We ran r2SCAN-L on BaIrRhC2 (space group I-4m2) and found that its volume is 16 Å³ per atom. We ran DFT-PBEsol on CaMgPd2Si2 (space group P-3m1) (keeping the CaMgPd2Ga2 lattice) and found that its density of states within about 0.2 eV of the Fermi level is 0.432 states/eV per atom, its Drude plasma energy (mean over directions) is 5.315 eV, its Drude plasma energy (in the basal plane) is 6.109 eV, its Drude plasma energy (along c) is 3.178 eV, its resistivity times mean free path, ρλ (mean over directions) is 12.50 10⁻¹⁶ Ω m² and its resistivity times mean free path, ρλ (in the basal plane) is 9.870 10⁻¹⁶ Ω m². When ordered Rb0.5Li0.5Br (space group Immm) (-0.75% strain applied along the [100] axis) is calculated with MACE-MPA-0 (machine-learned potential), the volume is 33 Å³ per atom. Experiment gives unstrained Rb0.5Li0.5Br (Cmcm) a volume of 31.56 Å³/atom (diffraction). When ordered Rb0.5K1.5N2F (space group Cm) is calculated with DFT (LDA), the volume is 17 Å³ per atom. We ran r2SCAN+rVV10 on Hf2TiTe6 (space group R-3) and found that its lowest optical phonon at the zone centre (negative if imaginary) is 60.14 cm⁻¹. When Pb2MgSe2Te (space group Immm) is calculated with evGW0@r2SCAN, the calculated smallest direct gap is 1.823 eV. We ran HSE12s on V2Fe (space group Cmcm) and found that its volume is 12 Å³ per atom. We ran DFT (LDA) on In2SbTe (space group P4/mmm) (remark: without LO-TO splitting) and found that its highest zone-center phonon is 141 cm⁻¹. When CaPbZr2O6 (space group Imm2) is calculated with r2SCAN+rVV10, the hole mass (harmonic mean over directions) is 1.797 m_e. When Co2Ni3Cu (space group P4/mmm) is calculated with EAM (force field), the highest zone-centre vibration of the computed cell is 313.7 cm⁻¹. When TlGeI3 (space group R-3) is calculated with HISS (remark: without LO-TO splitting), the highest zone-center phonon is 177 cm⁻¹. When TiNiCo4 (space group F-43m) is calculated with rev-vdW-DF2 (remark: doubtful: it includes the strain energy of another functional's geometry), the formation energy is -0.1 eV per atom. We ran HISS on RuNiCu (space group P4mm) and found that its magnetic moment is 1.0 μB per atom. We ran rev-vdW-DF2 on CdAt2 (space group I-42d) and found that its formation energy is -0.6 eV per atom. We ran vdW-DF-C09 on LaIrAsO (space group P4/nmm) (remark: doubtful: it includes the strain energy of another functional's geometry) and found that its formation energy is -1.9 eV per atom. We ran SevenNet-0 (machine-learned potential) on BaAl2Sn3 (space group P6/mmm) and found that its shear modulus (Hill average) is 9.82 GPa, its Young's modulus (Hill average) is 27.47 GPa, its elastic constant C11 is 57.55 GPa, its elastic constant C12 is 36.48 GPa, its elastic constant C13 is 36.92 GPa and its elastic constant C33 is 75.79 GPa. We ran DFT-PBEsol on B2NP (space group P-4m2) (remark: without LO-TO splitting) and found that its highest zone-center phonon is 910 cm⁻¹. When ordered Cd0.5Zn0.5S (space group P3m1) ((0001)-plane biaxial strain: +1%) is calculated with Stillinger-Weber (force field), the volume is 22 Å³ per atom. When ordered Mg0.5Zn0.5O (space group P3m1) (+1.5% strain applied along the [0001] axis) is calculated with vdW-DF-cx, the volume is 12 Å³ per atom. We ran DFT-PBEsol on ordered Mg0.5Zn0.5Se0.5Te0.5 (space group I212121) (under 8 GPa pressure) (remark: without LO-TO splitting) and found that its highest zone-center phonon is 339 cm⁻¹. When NiAu7 (space group Fm-3m) is calculated with EAM (force field), the lowest optical phonon at the zone centre (negative if imaginary) is 41.75 cm⁻¹. When TiNbCo6 (space group P4/mmm) is calculated with SevenNet-0 (machine-learned potential), the elastic constant C44 is 90.47 GPa, the Poisson's ratio (Hill average) is 0.363, the longitudinal speed of sound in a polycrystal is 5.599 km/s, the transverse speed of sound in a polycrystal is 2.595 km/s and the elastic Debye temperature is 381.6 K. We ran DFT-r2SCAN on ordered CuIn0.5Ga0.5O2 (space group Pnnm) and found that its lowest optical phonon at the zone centre (negative if imaginary) is 43.73 cm⁻¹, its mean lattice thermal conductivity at 300 K is 14.69 W/(m K) and its mean lattice thermal conductivity at 300 K with a single isotope of each element is 14.94 W/(m K). We ran PET-OMAD-S (machine-learned potential) on LuSc3N4 (space group P4/mmm) and found that its bulk modulus is 193 GPa.